DFT results

Compound & Symmetry & Case & Method & Remark & Result & measured \\
\hline
SiO$_{2}$ & Cc & - & r2SCAN meta-GGA & - & compression modulus 21 GPa & SiO2 (rutile type, P42/mnm): bulk modulus = 313 GPa (single crystal, single-crystal XRD compression) \\
FeZn & P4/mmm & (110) surface & r2SCAN meta-GGA & - & work function Φ 4.37 eV & - \\
Al4Ge3O12 & C2/m & - & HSE06 hybrid DFT & - & ΔE$_{f}$ -2.46 eV per atom & - \\
Tl$_{2}$TeO$_{6}$ & P321 & - & r2SCAN meta-GGA & - & theoretical density 8.68 g/cm3; decomposition energy (negative if stable) -49 meV per atom; crystal binding energy relative to isolated atoms 3.54 eV per atom & - \\
GeN2S2O8F6 & P21/c & - & rev-vdW-DF2 & - & theoretical density 2.55 g/cm3; decomposition energy (negative if stable) 17 meV per atom & - \\
MgZnGeO4 & Imma & - & HSE06 hybrid DFT & - & conduction-band DOS effective mass from HSE06 0.30 m₀; electron complexity factor (HSE06) 1; m$_{e}$* (HSE06, lightest direction) 0.30 m₀; HSE06 electron effective mass along the heaviest direction 0.32 m₀; minimum same-k energy spacing from the lowest conduction band to the next near the conduction band minimum in HSE06 2.3 eV; assured n-type complexity factor calculated with the HSE06 hybrid functional 1 & - \\
SrLaOs$_{2}$Ir$_{2}$Si$_{4}$ & P4mm & - & r2SCAN meta-GGA & - & cell volume per atom 17.8 Å3/atom & - \\
Ba4Pd6Sb17 & I-43m & (310) surface & r2SCAN meta-GGA & perhaps lowered by a distortion & surface energy γ 0.15 J m-2 & - \\